First-principles data

[DFT (LDA)] CsZn₄P₂As (P4/mmm), neutral As-site vacancy, 32-atom cell, μ_i = μ_i(pure element) (remark: doubtful: it includes the strain energy of another functional's geometry): defect formation energy = 1.83 eV
[DFT-HSE06] Ti₃Se₄ (P6₃/m), Ga on the Ti site, dopant: Ga, 8.33%: DOS within ~0.4 eV of E_F = 0.346 states/eV per atom
[HISS] LaPd₇As₂ (I4/mmm): computed E_gap = 0.00 eV
[DFT-HSE06] MoZnInF₆(112̄0) (P312), 11.0 Å thick film: electron affinity (EA) = 2.91 eV
[r2SCAN+D3(BJ)] HfZrSe2Te2 (P-3m1), Sb substituting for Se (next to 3 Hf), 1 in 16: DOS within ~0.4 eV of E_F = 0.188 states/eV per atom
[DFT-r2SCAN] Ta4Pt5Ge5 (P1), Sn substituting for Ge (9-fold site), 1 in 10: substitution energy = 0.10 eV
[r2SCAN+rVV10] lithium niobite (LiNbO₂), Co on the Li site, 1-in-8 replacement: net μ_spin per cell = 2 μ_B, largest local magnetic moment (spin contribution) = 1.890 μ_B
[DFT-r2SCAN] LaPd₆Bi (P4/mmm): lattice constant a = 4.172 angstrom, length of lattice vector c = 8.227 angstrom
[DFT (LDA)] TaNi₅ (F4̄3m), Fe on the Ni site (16-fold site), 1-in-20 replacement: DOS within ~0.4 eV of E_F = 0.934 states/eV per atom, near-E_F spin polarization = -20.22 %, net μ_spin per cell = 3.488 μ_B, largest local magnetic moment (spin contribution) = 2.542 μ_B
[MS-PBEl] L12 TiPt₃, As on the Pt site, 1-in-24 replacement: substitution energy = 2.55 eV
[DFT-PBEsol] Ga₂AlP₃ (P3m1), neutral Al-site vacancy (site 2 of 2), 36-atom cell, μ_i = μ_i(pure element): defect formation energy = 4.80 eV
[DFT-HSE06] HfTa₃C₂ (P6₃/mmc), neutral H at an interstitial site, 48-atom cell, μ_i = μ_i(pure element) (remark: doubtful: it includes the strain energy of another functional's geometry): defect formation energy = -0.86 eV
[DFT-PBEsol] Ag5Te2Se (C2/c): mean atomic volume = 24.6 Å^3/atom
[DFT-HSE06] SrLaCuSe₃ (P2₁/m): computed E_gap = 1.54 eV
[r2SCAN+rVV10+SOC] Ta5Si3 (Fmmm), In substituting for Ta (11-fold site), 1 in 20: DOS within ~0.4 eV of E_F = 0.329 states/eV per atom
[DFT-HSE06] Ti₂GaN MAX phase(101̄0), 12.9 Å thick film: computed E_gap = 0.00 eV
[DFT-HSE06] Al6AsP5 (R3): 50th-percentile optical transition energy = 5.688 eV
[EV93] HfTaCN (P3m1), (11-20) surface, 7.7 Å film: work function Φ = 3.49 eV
[r2SCANh] KLaGeS₄ (P2₁), neutral Ge on the S site (site 4 of 4), calculated in a cell of 28 atoms (remark: doubtful): computed largest E_g near the Fermi energy = 1.232 eV; vs experiment: undoped KLaGeS4 (P21): band gap = 3.34 eV
[DFT-r2SCAN] MoCoGe(001) (Pnma), 6.9 Å thick film: surface energy σ = 2.38 J m-2
[DFT-PBEsol] BeCd₄Te₅ (Imm2): computed E_gap = 0.95 eV
[evGW0@r2SCAN] Ca₄Zn₄As₃PH₄ (Cm): computed E_gap = 1.97 eV
[DFT-PBEsol] Ti₆WO₁₂ (R3̄): lowest Γ-point phonon frequency excluding acoustic modes (imaginary reported as negative) = 107.0 cm^-1
[DFT-HSE06] FeAlGe (P4/nmm): DOS within ~0.2 eV of E_F = 0.319 states/eV per atom